HSE06@PBE run on Ga4PNSb2 in I-4, no. 82 finished: calculated electronic band gap = 1.04 eV
MACE-MPA-0 (machine-learned potential) run on In4GaP4As in Imm2, no. 44 (remark: without LO-TO splitting) finished: highest phonon wavenumber at q = 0 (without LO–TO splitting) = 328 cm^-1
GGA-PBE run on Li3SrAlTe4 in P-43m, no. 215 finished: bulk modulus K = 30 GPa
GGA-PBEsol run on Cd2HfGeO6 in R3, no. 146, under 4 GPa finished: cell parameter a = 5.377 Å, lattice constant c = 13.40 Å, crystal density = 8.489 g/cm³, mean NN distance = 1.969 Å, average distance from the Cd site to its 6 nearest neighbors = 2.448 Å
GGA-PBE run on CsLiTa2O6 in Amm2 finished: lowest Γ-point phonon frequency excluding acoustic modes (imaginary reported as negative) = -181.4 cm^-1, mean high-frequency relative permittivity = 4.830
r2SCAN+rVV10 run on Mo3WTe8 in Imm2, no. 44 finished: cell volume per atom = 25.8 Å³/atom
GGA-PBEsol run on Nb2TaRe in P2/m, no. 10 (remark: without LO-TO splitting) finished: highest phonon wavenumber at q = 0 (without LO–TO splitting) = 265 cm^-1
PBE+D3(BJ) run on InAgO in P-42m, no. 111 finished: N(E) within ~0.4 eV of E_F = 0.211 states/eV per atom
GW (G0W0 from PBE) run on hexagonal diamond Si in P63/mmc finished: calculated electronic band gap = 0.94 eV; vs experiment: band gap 1.2 eV (4-layer polytype, optical transmission)
DFT-LDA run on CoZnSiO4 in Imma, no. 74, (100) biaxial strain, ε = +2% finished: calculated lowest direct bandgap = 0.310 eV
r²SCAN run on ZrNi6Si6 in P6/mmm, no. 191, +1.5% [0001] uniaxial strain finished: cell parameter a = 4.895 Å, lattice constant c = 7.636 Å, crystal density = 6.413 g/cm³, mean NN distance = 2.389 Å, shortest center-to-vertex distance in the Zr coordination polyhedron = 2.634 Å, maximum first-shell Zr–neighbour separation r_max = 3.112 Å
r²SCAN run on K2Li2AsBr in R3m, at 0.5 GPa finished: cell volume per atom = 32.5 Å³/atom
GGA-PBEsol run on Li2InSn in Fm-3m, no. 225, under 2 GPa finished: calculated electronic band gap = 0.00 eV
SevenNet-0 (machine-learned potential) run on Mn2PI in Cm, no. 8, -1% [100] uniaxial strain (remark: doubtful: it relaxed to a cell whose proportions differ from the given one's by over 8%) finished: energy difference ΔE with respect to the unstrained lattice = 0.508 meV/atom, uniaxial stress σ (positive in tension) = -0.744 GPa
SevenNet-0 (machine-learned potential) run on Ti2Si3C5 in P3m1, no. 156 (remark: without LO-TO splitting) finished: highest phonon wavenumber at q = 0 (without LO–TO splitting) = 841 cm^-1
GGA-PBEsol run on InGa3O6 in R3, no. 146 (remark: doubtful) finished: directional harmonic mean hole mass ⟨1/m_h*⟩⁻¹ = 1.504 mₑ
GGA-PBE run on K5LiSe3 in P-62m, no. 189, under 3 GPa finished: cell volume per atom = 30.2 Å³/atom
GGA-PBE run on Cr2Fe2C in P4/mmm, no. 123 (remark: doubtful) finished: cell volume per atom = 10.3 Å³/atom
GGA-PBE run on spinel zinc thiochromite, (001) biaxial strain, ε = -1.6% finished: maximum site-projected spin moment = 2.713 μB, energy difference ΔE with respect to the unstrained lattice = 4.311 meV/atom, average of the two in-plane principal stresses (tension taken as positive) = -2.233 GPa
GGA-PBEsol run on In2GaAs3 in I-4m2, no. 119 finished: lowest Γ-point phonon frequency excluding acoustic modes (imaginary reported as negative) = 49.33 cm^-1
GGA-PBEsol run on hafnium(IV) oxide in P42/nmc, no. 137, +1.2% [001] uniaxial strain finished: energy difference ΔE with respect to the unstrained lattice = 1.348 meV/atom, uniaxial stress σ (positive in tension) = 3.628 GPa
GGA-PBE run on TaOsAgZn in P4mm, no. 99, under 8 GPa finished: N(E) within ~0.2 eV of E_F = 0.511 states/eV per atom, average v_F = 3.943 10⁵ m/s
BLYP run on vanadium trichloride, two-dimensional structure, biaxially strained in plane by +2.4% finished: WF = 5.95 eV
GW (G0W0 from PBE) run on MgZnO2 in P3m1, no. 156, under 15 GPa finished: calculated electronic band gap = 3.88 eV; vs experiment: MgZnO2 (alloy, P63mc): band gap 4.5 eV (film)
GGA-PBE run on CrTiZrN3 in Imm2 finished: cell parameter a = 3.074 Å, cell length b = 4.396 Å, lattice constant c = 9.160 Å, crystal density = 6.255 g/cm³, mean NN distance = 2.111 Å, shortest center-to-vertex distance in the Cr coordination polyhedron = 2.072 Å
GGA-PBE run on KMoS2 in P-1, -1% uniaxial strain along [100] finished: energy difference ΔE with respect to the unstrained lattice = 0.810 meV/atom, uniaxial stress σ (positive in tension) = -1.305 GPa
GGA-PBEsol run on w-boron nitride, +2.4% [1-100] uniaxial strain finished: directional harmonic mean hole mass ⟨1/m_h*⟩⁻¹ = 0.689 mₑ
GGA-PBEsol run on Ba2SbNbS6 in P-3m1, no. 164 finished: cell volume per atom = 25.8 Å³/atom
GGA-PBE run on TiGe3O8 in Immm, no. 71 finished: directional harmonic mean hole mass ⟨1/m_h*⟩⁻¹ = 1.549 mₑ
GGA-PBE run on Fe2CoCu in P2/m, no. 10 finished: net spin moment = 1.68 μB/atom
DFT-LDA run on Hg2BrI in I4mm, no. 107 finished: average electron effective mass = 0.23 mₑ
revPBE run on Zr6AlSiC4 in P-6m2, no. 187 finished: cell volume per atom = 15.7 Å³/atom